Computed values

With PET-OMat-S (machine-learned potential), we obtain for AgY2Ge2 [P4/mbm] (remark: without LO-TO splitting) a top zone-centre optical mode of 231 cm-1.
As measured, CdTe (zincblende, F-43m) has a formation enthalpy of -100.5 kJ/mol (298.15 K). Calculations on cinnabar-type cadmium(II) telluride with optB86b-vdW (remark: doubtful: it includes the strain energy of another functional's geometry) yield a ΔHf of -0.3 eV/atom.
Calculations on Sn2Si4C3Ge3 [P3m1] with rev-vdW-DF2 yield an average DOS within approximately ±0.4 eV of the Fermi level of 0.195 states/eV per atom.
With MACE-MPA-0+D3(BJ) (machine-learned potential), we obtain for B2AsSb [P-4m2] (-2% biaxial strain in the (001) plane) an energy difference ΔE with respect to the unstrained lattice of 7.023 meV atom⁻¹ and an average in-plane stress (tensile positive) of -3.694 GPa.
With HSE06@PBE, we obtain for Na6AsPSe8 [P-4] (-1.5% biaxial strain in the (001) plane) a calculated minimum direct band gap of 1.459 eV.
Calculations on epsilon-zirconium(II) hydride [I4/mmm] with DFT (PBE) (remark: without LO-TO splitting) yield a top zone-centre optical mode of 1293 cm-1.
Calculations on ZnPtIn [Imma] (+1.2% uniaxial strain along [001]) with DFT (PBEsol) yield an a of 5.127 Å, a cell parameter along the b axis of 5.447 Å, a lattice constant c of 7.234 Å, a volumetric mass density of 12.34 g/cm3, a mean distance to the closest neighbouring atom of 2.724 Å and a shortest Pt–X distance (X in the first shell) of 2.602 Å.
With HSE06 hybrid DFT, we obtain for VWO4 [Pmma] (spins ferromagnetic) a maximum spin magnetic moment on a single atom of 1.565 μ_B.
Calculations on Mn6InGaC2 [Fm-3m] (spins ferromagnetic) with DFT (PBEsol) yield an average DOS within approximately ±0.2 eV of the Fermi level of 0.787 states/eV per atom, a spin polarization P close to the Fermi level of -39.10 % and a maximum spin magnetic moment on a single atom of 1.397 μ_B.
With DFT (PBE), we obtain for As2SiO5 [Cmc2_1] an electron effective mass m* of 0.64 m₀.
In the lab, unstrained MnWO4 (P2/c) shows a volume of 11.58 Å³/atom (diffraction). With SevenNet-0 (machine-learned potential), we obtain for manganese tungsten oxide [P2/c] (+3% biaxial strain in the (100) plane) an average volume per atom of 13 Å³/atom.
With PET-OMat-S (machine-learned potential), we obtain for ordered In0.5Ga0.5As0.5Sb0.5 [R3m] an average volume per atom of 30 Å³/atom.
With GW (G₀W₀@PBE), we obtain for Al3PAsSb [P3m1] (+1.5% shear strain between [0001] and [11-20]) a calculated minimum direct band gap of 1.306 eV.
Experimentally, unstrained Ag (P63/mmc) has a volume of 17.81 Å³/atom (diffraction). Calculations on hcp metallic silver (+2.4% biaxial strain in the (10-10) plane) with optB88-vdW yield an average volume per atom of 18 Å³/atom.
With DFT (PBEsol), we obtain for Zr5C2N3 [R-3m] (-2.4% biaxial strain in the (0001) plane) a strain perpendicular to the (0001) plane of 1.631 %.
Calculations on PbSiP2 [R3m] (at 2 GPa) with rev-vdW-DF2 yield an a of 3.705 Å, a lattice constant c of 24.84 Å, a volumetric mass density of 5.013 g/cm3, a mean distance to the closest neighbouring atom of 2.343 Å, a shortest Si–X distance (X in the first shell) of 2.200 Å and a longest Si–neighbour distance in the first coordination sphere of 2.338 Å.
With DFT (PBEsol), we obtain for CrMoO6 [P4mm] (remark: doubtful) a lattice constant c of 4.181 Å.
Calculations on Cd2Mg2S3Te [P3m1] with MACE-MPA-0 (machine-learned potential) (remark: without LO-TO splitting) yield a top zone-centre optical mode of 342 cm-1.
With rigid-ion Morse (force field), we obtain for MgZnO2 [Pmn21] (-3% uniaxial strain along [010], other dimensions held) (remark: without LO-TO splitting) a top zone-centre optical mode of 677 cm-1.
With HSE06 hybrid DFT, we obtain for ordered Ge0.625Si0.375 [P3m1] a calculated minimum direct band gap of 0.966 eV.
With DFT (PBEsol), we obtain for ScZnAlO4 [R3m] a polycrystalline shear modulus in the Voigt-Reuss-Hill approximation of 32.14 GPa, an aggregate Young's modulus Y (VRH) of 90.64 GPa, an elastic stiffness constant C11 of 235.4 GPa, an elastic stiffness constant C12 of 207.4 GPa and an elastic stiffness constant C13 of 90.15 GPa.
Calculations on AlBN2 [P-4m2] with PBEsol+D3 yield a calculated energy band gap of 2.9 eV.
Calculations on MnFeCo3Ni3 [R-3m] with DFT (PBEsol) yield a net magnetic moment μ of 1.4 μB per atom.
Calculations on Ca3GeAs [Pm-3m] with DFT (PBEsol) yield an average DOS within approximately ±0.2 eV of the Fermi level of 0.924 states/eV per atom.
Calculations on Cd2Pb3MgO6 [P4mm] (at 3 GPa) with rev-vdW-DF2 yield an a of 4.073 Å, a lattice constant c of 11.43 Å, a volumetric mass density of 8.466 g/cm3, a mean distance to the closest neighbouring atom of 2.210 Å and an avg. NN distance at the Pb site (4 neighbors) of 2.358 Å.
With DFT (PBE), we obtain for a 2D slab of indium(II) selenide (+4.8% biaxial strain in its plane) an energy difference ΔE with respect to the unstrained lattice of 27.59 meV atom⁻¹ and a mean in-plane 2D stress (positive = tensile) of 2.508 N/m.
With DFT (PBEsol), we obtain for Ti2Ag [I4/mmm] (+2% biaxial strain in the (001) plane) an average DOS within approximately ±0.2 eV of the Fermi level of 0.569 states/eV per atom, a mean Fermi speed of 3.731 10⁵ m/s, an energy difference ΔE with respect to the unstrained lattice of 2.713 meV atom⁻¹ and an average in-plane stress (tensile positive) of 1.486 GPa.
With PET-OMat-S+D3(BJ) (machine-learned potential), we obtain for antimonyl bromide [Pnma] a lowest optical phonon frequency at Γ (imaginary shown as negative) of 38.63 cm-1.
With DFT (PBEsol), we obtain for In2PBi [P3m1] an average DOS within approximately ±0.2 eV of the Fermi level of 0.147 states/eV per atom.
Calculations on Hf2Si2PI [P4mm] with PET-OMat-S (machine-learned potential) yield a polycrystalline shear modulus in the Voigt-Reuss-Hill approximation of 51.30 GPa, an aggregate Young's modulus Y (VRH) of 126.8 GPa, an elastic stiffness constant C11 of 191.2 GPa, an elastic stiffness constant C12 of 50.73 GPa, an elastic stiffness constant C13 of 55.81 GPa and an elastic stiffness constant C33 of 78.74 GPa.
Calculations on PbFe2V3O8 [Ama2] with PBE+U yield an a of 6.813 Å, a cell parameter along the b axis of 10.73 Å and a lattice constant c of 11.83 Å.
With HSE06 hybrid DFT, we obtain for a 2D slab of plumbous oxide (+1% biaxial strain in its plane) a calculated energy band gap of 3.3 eV.